DFT results

compound, space group, case, theory, remark, result, measured
monoclinic CrTi4CN4, No. 12, "neutral nitrogen monovacancy (V_N) (next to 1 Cr and 5 Ti), 30-atom host supercell", DFT (PBEsol), not the ground state, density of states within about 0.4 eV of the Fermi energy 0.434 states/eV per atom; spin polarization around the Fermi energy 0.00 %; total magnetization of the cell 4.458 μB; largest atomic spin magnetic moment 1.672 μB, -
rhombohedral WV6O12, No. 148, "neutral tungsten-on-vanadium antisite defect (W_V), 38-atom host supercell", DFT (r2SCAN), -, mean radial shift ⟨Δr⟩ of the defect's first neighbours (negative if inward) -0.030 Å; maximum change in position of a host atom 0.251 Å, -
monoclinic CsAsH, No. 12, "(010) surface, 14.1 Å thick layer", HSEsol, -, calculated minimum vertical band gap 0.804 eV, -
Mg2LaPd2, I4/mmm, "(100) surface, 4.1 Å film", r2SCAN+SOC, -, density of states within about 0.2 eV of the Fermi energy 0.457 states/eV per atom, -
cubic Zn4IrY, No. 216, "neutral iridium-on-zinc antisite defect (Ir_Zn), vs. pure elements, 24 atoms/cell", DFT (r2SCAN), -, defect formation enthalpy ΔHf 0.98 eV, -
CrTi2ZrN4, I4/mmm, "neutral Zr vacancy, 32-atom cell", MGGAC, -, density of states within about 0.4 eV of the Fermi energy 0.374 states/eV per atom; spin polarization around the Fermi energy 8.64 %; largest atomic spin magnetic moment 2.702 μB, -
cation-ordered wurtzite WZn3N4, -, "substitutional phosphorus on the nitrogen site (P_N) (site 3 of 3), P doping level: 6.25%", hybrid DFT (HSE06), -, calculated widest gap in the density of states around EF 3.217 eV; calculated E_gap (HOMO-LUMO) 3.217 eV, "undoped WZn3N4 (Pmn21): band gap 4.0 eV (powder, diffuse reflectance)"
cubic RhIrTiMg, No. 216, -, DFT (PBEsol), -, density of states within about 0.4 eV of the Fermi energy 0.259 states/eV per atom, -